Calculated properties

Compound, Space group, System, observed, Theory, Theoretical band gap [eV]
AlAu2Ti, P63/mmc, -, -, HSEsol, 0.00
AlB2-type ScB2, -, -0.8% isotropic strain within the (0001) plane, "unstrained ScB2 (P6/mmm): band gap 0 eV (a metal, no gap)", HSE12s, 0.00
SnRuNb6, Pm-3, -, -, r²SCAN, 0.00
K2CaH3F, Immm, -1% biaxial strain in the (001) plane, -, AK13, 6.18
PtV, P4/mmm, -, -, TPSS, 0.00
AlInP2, P3m1, uniaxial strain ∥ [0001]: -1.5%, "In0.5Al0.5P (zincblende random alloy, F-43m): smallest direct gap 2.6 eV (film, low-temperature optical absorption)", GW (G₀W₀@r2SCAN), 2.38
BiCa2IO6, R3, -, -, GAM, 2.14
Cu2ZnCl4, I-42m, at p = 16 GPa, -, HSE06, 3.44
AgMn2InTe4, I-42m, -, -, DD-RSH-CAM, 2.14
Ti2VAu, P42/mmc, -, -, OFR2, 0.00
InMnAgTe3, P1, -1.5% isotropic strain within the (100) plane, -, PBEsol, 0.53
Ca6S5Se, C2/m, at p = 6 GPa, -, HSE06, 3.09
PdBaO3, P6322, in the CaPdO3 lattice, -, DD-PBE0, 3.32
Ta4C, I41/amd, in the V4C lattice, -, HSE06, 0.00
AgCuCdSnSe4, I-4, -, -, sX-LDA, 0.59
Ti3Ru, P4/mmm, -, -, AM05, 0.00